## trigonal Zn2MgN2 (No. 164)
DFT-HSE06 results
calculated band-gap energy: 1.4 eV

## monoclinic Al2Zn3S6 (No. 5)
DFT-r2SCAN results
ΔEf: -1.1 eV atom⁻¹

## monoclinic IrGeAs (010) surface (No. 14)
DFT-r2SCAN results
E_vac − EF: 5.0 eV

## SrIn2O4 (Pnma)
DFT-r2SCAN results
max. principal κL (300 K, BTE, r2SCAN): 10.53 W/m·K

## trigonal AuTc5Zr6 (01-13) surface (No. 164)
DFT-r2SCAN results
specific surface energy: 2.3 J m-2

## hexagonal Ga2RaO4 (No. 173)
DFT-r2SCAN results
ΔEf: -2.4 eV atom⁻¹

## cubic HgTe (No. 216)
DFT-PBEsol results
V/N: 34 A^3/atom
experiment: volume = 33.85 Å³/atom (diffraction)

## monoclinic MgSrCl4 (No. 13)
DFT-r2SCAN results
total magnetic moment per atom: 0.0 μB/atom